Computed values

r2SCAN+rVV10 run on orthorhombic ordered Zr0.25Hf0.75O2 (space group Cmmm, No. 65), with the lattice vectors of ZrTi3O8 finished: calculated bandgap = 4.7 eV
r²SCAN run on rhombohedral AlMn3Mg2Te8 (space group R-3m, No. 166) finished: calculated bandgap = 0.0 eV
PBE0@PBE run on monoclinic GaAlIn2As4 (space group Pm, No. 6) finished: calculated bandgap = 1.7 eV
LDA run on rutile-type SiO2 finished: calculated bandgap = 5.7 eV [experimental value: optical gap 8.75 eV (single crystal, 290 K, optical absorption threshold)]